Comparing methods with experiment: volume

BaLaCuO2(BO3) (P4bm)
- expt.: 12.96 Å³/atom (diffraction)
- calculated, SevenNet-l3i5 (machine-learned potential): 13.37 Å³/atom
- calculated, r²SCAN: 12.97 Å³/atom
- calculated, PET-OMat-S (machine-learned potential): 13.39 Å³/atom
- calculated, GGA-PBEsol: 12.68 Å³/atom

rhombohedral YOF
- expt.: 13.10 Å³/atom (diffraction)
- calculated, r2SCAN+D3(BJ): 13.01 Å³/atom
- calculated, HSE: 13.09 Å³/atom
- calculated, LDA: 12.31 Å³/atom
- calculated, r²SCAN: 13.11 Å³/atom
- calculated, GGA-PBEsol: 12.89 Å³/atom

C4H10N16O8 (P-1)
- expt.: 9.55 Å³/atom (100 K, diffraction)
- calculated, r2SCAN+rVV10: 9.23 Å³/atom

CuC6O6S2F4·6H2O (P-1)
- expt.: 10.48 Å³/atom (153 K, diffraction)
- calculated, r2SCAN+rVV10: 9.8 Å³/atom